C22H22N4 (P-1): theory against experiment

Volume. Calculations give 8.68 Å³/atom with r2SCAN+rVV10. In the lab it is 9.10 Å³/atom (100 K, diffraction).